First-principles data

- Ba₂CuO₂F (space group R3̄m), (0001) plane strained biaxially by -1%: GGA-PBEsol εs 12.2
- SrThCl₆ (space group R3̄), +0.75% [112̄0]/[0001] shear strain: r²SCAN εs 7.1
- Ba₃In₂O₆ (space group I4/mmm), +2% [110] uniaxial strain, lateral dimensions fixed: r²SCAN εs 25.4
- scheelite-type barium molybdate(VI) (space group I4₁/a), (001) plane strained biaxially by +0.75%: r²SCAN εs 9.5; vs experiment: unstrained BaMoO4 (I41/a): static permittivity = 8.6 (polycrystal, microwave dielectric measurement)
- NaZrAsO₅ (space group C2/c): GGA-PBEsol εs 19.3
- Ga₃AlBP₅ (space group Imm2): GGA-PBEsol (remark: doubtful) εs 12.5
- CdZnS2 (space group Cm): GGA-PBEsol εs 9.6
- ordered Cd₀.₂₅Mg₀.₇₅S₀.₇₅Se₀.₂₅ (space group Pmm2): r²SCAN+D3(BJ) εs 6.9
- ordered CuAlSe₀.₅S₀.₅Te (space group C2): GGA-PBEsol (remark: doubtful) εs 11.1
- Y₃ScO₆ (space group R3̄): r²SCAN+D3(BJ) εs 12.9
- K2AgSb (space group Cmcm), -0.75% uniaxial strain along [100]: GGA-PBEsol εs 12.1
- NaBaAgSnS₄ (space group I4̄), at a pressure of 1 GPa: r²SCAN εs 10.8
- BaSr₅SSe₃Te₂ (space group Cm): GGA-PBEsol εs 12.6
- CaZnGeS₄ (space group I4̄): r²SCAN εs 11.3
- ordered Mg₀.₅Hg₀.₂₅Zn₀.₂₅Te (space group Pmm2): GGA-PBEsol (remark: doubtful) εs 11.7
- zinc orthosilicate phase II, at a pressure of 9 GPa: r²SCAN εs 10.5; vs experiment: Zn2SiO4 (willemite, R-3) at ambient pressure: static permittivity = 6.6 (ceramic, microwave frequency)